Simulation summary

formula & space group & functional & result & experimental value \\
\hline
V2W & Cmme & r2SCAN & shear modulus μ 68 GPa; Young's modulus of elasticity 187 GPa & - \\
BaHfSb₂ & R3̄m & r2SCAN & enthalpy of formation -0.92 eV/atom & - \\
Zr₃GeO₈ & P4̄3m & HSE06 & theoretical band gap 5.70 eV & - \\
Ge₄TeSe₃ & P6₃mc & r2SCAN+rVV10 & bulk modulus 31 GPa & Ge4TeSe3 (alloy, P63mc): bulk modulus = 20 GPa (synchrotron powder XRD in a diamond anvil cell) \\